DFT results

Crystal  Space group  Theory  Result  experiment
A15 Mo3Pt  Pm-3n, cubic  PBEsol  calculated density 13.21 g/cm³; average nearest-neighbor distance 2.549 angstrom; a-axis lattice constant 4.952 angstrom; avg. NN distance at the Pt site (12 neighbors) 2.768 angstrom  a = 4.987 Å (diffraction)
Na2TiCrO6  P4/mmm, tetragonal  r2SCAN  calculated density 3.770 g/cm³; average nearest-neighbor distance 1.998 angstrom; a-axis lattice constant 3.767 angstrom; cell length c 7.506 angstrom; avg. NN distance at the Cr site (6 neighbors) 1.840 angstrom  -
Sn2SiC  P-6m2, hexagonal  r²SCAN+rVV10  calculated density 4.584 g/cm³; average nearest-neighbor distance 2.324 angstrom; a-axis lattice constant 4.024 angstrom; cell length c 7.168 angstrom; avg. NN distance at the Sn site (3 neighbors) 2.324 angstrom  -
Ga3Al  P4/mmm  PBE  calculated density 5.415 g/cm³; average nearest-neighbor distance 2.905 angstrom; a-axis lattice constant 2.985 angstrom; cell length c 8.126 angstrom; avg. NN distance at the Ga site (12 neighbors) 2.959 angstrom  -
HfSiC2  P63mc, hexagonal  PBEsol  calculated density 7.378 g/cm³; average nearest-neighbor distance 1.945 angstrom; a-axis lattice constant 3.344 angstrom; cell length c 10.72 angstrom; avg. NN distance at the Hf site (4 neighbors) 2.112 angstrom  -
MoNiAl2  Fm-3m  PBE  calculated density 6.300 g/cm³; average nearest-neighbor distance 2.614 angstrom; a-axis lattice constant 6.036 angstrom; avg. NN distance at the Mo site (8 neighbors) 2.614 angstrom  -
tungsten mononitride  C2/m, monoclinic  PBE  calculated density 13.78 g/cm³; average nearest-neighbor distance 2.072 angstrom; a-axis lattice constant 4.039 angstrom; b lattice parameter 3.938 angstrom; cell length c 6.123 angstrom; interaxial angle β in the conventional cell 101.8 °  WN (hexagonal, P-6m2): density = 15940 kg/m³
LuTiAl2O6  P4/mmm, tetragonal  PBE  calculated density 6.384 g/cm³; average nearest-neighbor distance 1.974 angstrom; a-axis lattice constant 5.158 angstrom; cell length c 3.645 angstrom; avg. NN distance at the Ti site (12 neighbors) 2.575 angstrom  -
SnPb2S3  I4/mmm, tetragonal  PBE  calculated density 6.594 g/cm³; average nearest-neighbor distance 2.940 angstrom; a-axis lattice constant 4.212 angstrom; cell length c 17.86 angstrom; avg. NN distance at the Pb site (6 neighbors) 2.988 angstrom  -
ordered Ba0.5Sr0.5HfO3  Fm-3m, cubic  r2SCAN  calculated density 7.958 g/cm³; average nearest-neighbor distance 2.239 angstrom; a-axis lattice constant 8.271 angstrom; avg. NN distance at the Hf site (6 neighbors) 2.068 angstrom  -
Cs2SnZnBr6  I4/m, tetragonal  PBE  calculated density 4.342 g/cm³; average nearest-neighbor distance 2.947 angstrom; a-axis lattice constant 7.948 angstrom; cell length c 11.25 angstrom; avg. NN distance at the Sn site (6 neighbors) 2.955 angstrom  -
In  R-3m  PBE  calculated density 6.921 g/cm³; average nearest-neighbor distance 3.336 angstrom; a-axis lattice constant 3.447 angstrom; cell length c 8.034 angstrom; avg. NN distance at the In site (3 neighbors) 3.336 angstrom  In (distorted ccp, I4/mmm): density = 7.31 g/cm³